Compound  Symmetry  System  Functional  Remark  Result  expt.
CdZnPt₂F₁₂  P-1  -  GGA-PBE  -  cell length a 5.201 Å; cell length b 5.596 Å; unit-cell parameter c 9.200 Å; crystallographic density D_x 5.836 g/cm3; mean NN distance 1.990 Å; d_min(Cd–first shell) 2.250 Å  -
SnBi  I-4m2  biaxial ε_∥ = +3.6%, (100) plane  PET-OMat-S (machine-learned potential)  -  lowest zone-center optical phonon frequency (negative if imaginary) 45.26 cm⁻¹  -
Sr2ZrTiO6  P4/mcc  +3% biaxial strain in the (001) plane, other dimensions held  optB88-vdW  -  energy difference ΔE with respect to the unstrained lattice 24.19 meV per atom; average in-plane stress (σ_xx + σ_yy)/2 (tensile > 0) 9.233 GPa  -
NaAgGeS₃  P2₁  -  PBE+D3(BJ)  -  formation energy -0.60 eV per atom  -
In₃AlO₆  R3  -  GGA-PBE  -  average electron effective mass 0.20 m₀  -
Ti₆AlSiC₄  P-6m2  biaxial ε_∥ = +3%, (0001) plane  GGA-PBEsol  doubtful: the average over energy may be far from the value at the Fermi level itself, and can even change the other way  D(E) averaged from about 0.4 eV below to about 0.4 eV above E_F 0.321 states/eV per atom  -
rock-salt rubidium bromide  Fm-3m  (110)-plane biaxial strain: +3%, cell clamped out of plane  PBE0@PBE  -  calculated minimum vertical band gap 5.899 eV  unstrained RbBr (Fm-3m): band gap 7.7 eV (single crystal)
InGa₂P₃  Imm2  under 1 GPa pressure  GGA-PBEsol  -  v_t (polycrystal) 3.161 km s⁻¹; θ_D from elastic constants 376.9 K  -
Ta₂VC₃  Immm  biaxial ε_∥ = +2.4%, (001) plane  r²SCAN  -  first-shell V bond distance (max.) 2.246 Å; lattice strain Δd/d_0 of the (001) planes -1.380 %  -
MnSiS₃  -  2D slab  rev-vdW-DF2  -  formation energy -0.53 eV per atom  -
magnesium silicon arsenide (MgSiAs₂)  Pna2₁  -  PET-MAD-S 1.6 (machine-learned potential)  -  cell volume per atom 23.6 Å^3/atom  -
magnesium telluride (MgTe)  Fm-3m  -  r²SCAN  -  G_H 34.22 GPa; VRH Young's modulus 83.75 GPa; ΔE relative to the WZ phase 76.12 meV per atom  -
GeInSbTe₄  -  2D slab  SevenNet-0 (machine-learned potential)  -  formation energy -0.21 eV per atom  -
Ga₅AlSb₆  P3m1  -  PBE0@PBE  -  calculated energy gap 1.36 eV  -
La₂FeAlO₆  R-3  biaxial ε_∥ = +1.6%, (0001) plane  rSCAN  doubtful: the cells may be in different spin or electronic states, so their differences needn't come from the stated change  maximum site-projected spin moment 4.090 μ_B  -
GaBAs₂  R3m  (0001)-plane biaxial strain: +3%, cell clamped out of plane  GGA-PBE  doubtful: the gap is so narrow that the bands may be crossed or inverted  calculated energy gap 0.06 eV  -
CaCdSn₂  P4/mmm  -  GGA-PBE  doubtful  average v_F 7.028 10⁵ m/s  -
GeMo3C3Sn  P3m1  at 20 GPa  PW91  -  D(E) averaged from about 0.2 eV below to about 0.2 eV above E_F 0.538 states/eV per atom  -
La2CuVS6  Fm-3m  -  SevenNet-0 (machine-learned potential)  -  lowest zone-center optical phonon frequency (negative if imaginary) -132.1 cm⁻¹  -
Cs₂Cd₂Cl₃Br₃  Pmm2  -  optB88-vdW  doubtful  hole conductivity effective mass (directional harmonic mean) 0.884 m₀  -
PbGeS₂Se₂  -  2D slab, under an in-plane biaxial strain of +0.8%  LDA  -  D(E) averaged from about 0.2 eV below to about 0.2 eV above E_F 0.271 states/eV per atom; energy difference ΔE with respect to the unstrained lattice 1.399 meV per atom; avg. in-plane σ_2D (tension > 0) 0.734 N/m  -
alpha-GeTe  R3m  -  SevenNet-0 (machine-learned potential)  without LO-TO splitting  ω_max(Γ) 130 cm⁻¹  highest zone-centre phonon 127 cm⁻¹ (rhombohedral ferroelectric, Raman scattering)
Mg3ZnO4  P4/mmm  -  PBEsol0  -  calculated minimum vertical band gap 5.994 eV  -
IrAl₃  R-3m  uniaxial [1-100] strain of -2.4%  vdW-DF-cx  -  cell volume per atom 15.1 Å^3/atom  -
Ti3Nb2N5  R-3m  at 6 GPa  LDA  -  volumetric strain -1.740 %  -
AgCuNiIn  F-43m  -  PET-OMat-S (machine-learned potential)  -  C11 106.4 GPa; C12 115.4 GPa; C44 44.08 GPa  -
HfSi5N8  Pm  -  GFN1-xTB (tight binding)  -  lowest zone-center optical phonon frequency (negative if imaginary) 51.49 cm⁻¹  -
rutile titanium dioxide  -  biaxial ε_∥ = +0.75%, (001) plane  GFN1-xTB (tight binding)  -  energy difference ΔE with respect to the unstrained lattice 0.730 meV per atom; average in-plane stress (σ_xx + σ_yy)/2 (tensile > 0) 1.683 GPa  -
ZrSn₂S₆  -  2D slab  GGA-PBE  -  mean NN distance 2.580 Å; separation of the outermost nuclei along the surface normal 2.973 Å; cell length a 3.688 Å; cell length b 19.33 Å; mean distance between the zirconium site and the 6 closest atoms 2.591 Å  -
TaNbC₂  P-6  -  PET-OMAD-S (machine-learned potential)  without LO-TO splitting  ω_max(Γ) 747 cm⁻¹  -
Hf₂ZrBC₂  P3m1  uniaxial [0001] strain of +1%  GGA-PBE  -  cell volume per atom 13.3 Å^3/atom  -
α-cesium lead iodide  -  -  HSE06@PBE  -  calculated minimum vertical band gap 1.735 eV  -